DFT results

## CsVBr3 (P63/mmc), no spin
DFT (PBEsol) results
lattice constant a: 7.797 Å
lattice constant c: 5.418 Å
density: 4.932 g/cm³
mean distance to the nearest neighbour: 2.767 Å
measured: CsVBr3 (P63/mmc): a = 7.57, c = 6.32 Å (diffraction)

## PZT 50/50 (#25), under biaxial strain of -1% in the (001) plane
DFT (PBEsol) results
remark: doubtful
hole mass (harmonic mean over directions): 0.503 m_e

## PdPtSe4 (#14), +1.6% axial strain in the [001] direction
DFT (PBEsol) results
volume: 21 Å³/atom

## Zr3N2O3 (#63)
DFT (PBEsol) results
lattice constant a: 4.034 Å
lattice constant b: 10.60 Å
lattice constant c: 10.59 Å
density: 5.132 g/cm³
mean distance to the nearest neighbour: 2.099 Å

## InLiO (P4/mmm)
MACE-MPA-0 (machine-learned potential) results
formation energy: -1.2 eV/atom

## Pd4SiGe3 (#6), fixed Ni4SiGe3 cell
DFT (PBEsol) results
calculated band gap: 0.0 eV

## BAlAsSb (#156)
DFT (PBEsol) results
calculated band gap: 0.5 eV

## AlScInN3 (#156)
PET-OMat-S (machine-learned potential) results
shear modulus (Hill average): 60.27 GPa
Young's modulus (Hill average): 158.4 GPa
elastic constant C11: 229.6 GPa
elastic constant C12: 105.1 GPa
elastic constant C13: 100.7 GPa
elastic constant C33: 210.6 GPa

## Sn3S5Se (#156)
PBE+D3(BJ) results
bulk modulus: 35 GPa

## Sn2AuSb2 (#41), under biaxial strain of +2% in the (001) plane
DFT (PBEsol) results
volume: 26 Å³/atom

## Bi3SbTe6, two-dimensional structure
DFT (r2SCAN) results
calculated band gap: 1.2 eV

## Sc2YN3 (#12), under biaxial strain of +2% in the (100) plane
PET-OMat-S+D3(BJ) (machine-learned potential) results
energy relative to the unstrained cell: 12.47 meV/atom
mean in-plane stress, positive in tension: 7.900 GPa

## Ti3CN2 (#11), under biaxial strain of -1% in the (001) plane
GFN1-xTB (tight binding) results
volume: 9 Å³/atom

## dicobalt silicide (#139)
DFT (PBEsol) results
net magnetic moment: 0.5 μB/atom

## Ti2WNbSe8 (#156), at 6 GPa
revPBE results
density of states within about 0.4 eV of the Fermi level: 0.414 states/eV per atom

## arsenic triselenide (#12)
revPBE+D3(BJ) results
mean electron effective mass: 0.18 m_e
measured: As2Se3 (phase not stated): electron mass = 0.36 m_e